Calculations on Tl3Hg3Ba2 (space group R3m, #160) with r²SCAN yield a volume of 31 A^3/atom.
Calculations on Mg4Pt2GaGe (space group P-4m2) with r²SCAN yield a volume of 16 A^3/atom.
Calculations on RuMg2Y3 (space group Cmmm, #65) with optB86b-vdW yield a volume of 24 A^3/atom.
Calculations on Y9AlGe3S21 (space group R3) with r²SCAN yield a volume of 21 A^3/atom.
With HSE06, we obtain for Cu2SrSiSe4 (space group I222, #23) a volume of 24 A^3/atom.
Calculations on PaLi3O4 (space group I4/mmm, #139) with HSE06 yield a volume of 11 A^3/atom.
Calculations on BiSrSe2F (space group P4/nmm, #129) with r²SCAN+rVV10 yield a volume of 25 A^3/atom.
With r²SCAN, we obtain for ZnCd2Se3 (space group Imm2, #44) a volume of 27 A^3/atom.
With r²SCAN+rVV10, we obtain for Cd3AsCl3 (space group Pnma, #62) a volume of 27 A^3/atom. Measurements on it find a volume of 26.93 Å³/atom (diffraction).
With HSEsol, we obtain for HgMg2Se3 (space group Cmc21, #36) a volume of 27 A^3/atom.
With r²SCAN, we obtain for Fe4Zr3Si4 (space group Immm, #71) a volume of 15 A^3/atom.
Calculations on Ga2SrSb2O7 (space group R32, #155) with r²SCAN yield a volume of 17 A^3/atom.